Computed values

Within r2SCAN, alpha-quartz SiO2 is found to have a G_H of 44.62 GPa, a Hill Young's modulus E_H of 96.98 GPa, an E − E(P41212) of -6.19 meV/atom, a Poisson's ratio from the Hill-averaged bulk and shear moduli of 0.087 and a polycrystalline longitudinal sound velocity of 6.123 km/s. Experiment gives SiO2 (P3221) a shear modulus of 44.3 GPa (295 K, Voigt-Reuss-Hill average of measured elastic constants), a Young's modulus of 76 GPa (quartz, single crystal, whisker, along whisker axis), a Poisson's ratio of 0.079 (295 K, Voigt-Reuss-Hill average of measured elastic constants) and a longitudinal speed of sound of 5900 m/s, or 5.9 km/s (quartz).